Calculated properties

- In$_{2}$Al$_{2}$As$_{3}$Sb in Pm, #6: PET-MAD-S 1.6 (machine-learned potential) volume 27.1 Å³/atom
- HfZrTi$_{2}$O$_{8}$ in Pmmm, #47: r2SCAN+rVV10 volume 11.5 Å³/atom
- wurtzite indium phosphide in P6$_{3}$mc, #186, -2% equibiaxial strain in (0001): PET-OMAD-S+D3(BJ) (machine-learned potential) volume 24.0 Å³/atom; vs lab value: unstrained InP (F-43m): volume = 25.27 Å³/atom (diffraction)
- BaCdAsF in P4/nmm, #129, +2% strain applied along the [001] axis: MACE-MPA-0 (machine-learned potential) volume 24.9 Å³/atom